| Formula | Symmetry | System | lab value | Method | Calculated smallest valence-to-conduction band gap at the same k-point [eV] |
|---|---|---|---|---|---|
| RbSr2BiO5 | Immm | - | - | GW (G0W0@r²SCAN) | 3.355 |
| Au$_2$Cs$_3$I | P4/mmm, No. 123 | - | - | GGA-PBEsol | 2.058 |
| CH$_3$N$_3$O$_2$Se | P-1, No. 2 | (010) plane strained biaxially by +0.8% | - | HSE06+D3 | 5.214 |
| In5P3As2 | C2 | - | In5P3As2 (alloy, F-43m): band gap 0.93 eV (film, 4 K, photoluminescence) | r²SCAN+D3(BJ) | 0.627 |
| BiO$_6$PbSbSr | F-43m, No. 216 | keeping the BaSrBiSbO$_6$ lattice | - | HSE06 | 2.558 |
| Ca2SiS4 | P21/m | on the lattice of Sr2SiS4 | - | MS-B86bl | 3.350 |
| CS$_2$ | P4$_2$/mnm, No. 136 | - | - | HSE06+D3 | 4.053 |
| C$_8$H$_{22}$N$_2$O$_{20}$ | P-1, No. 2 | - | optical gap 4.01 eV | DSH | 7.882 |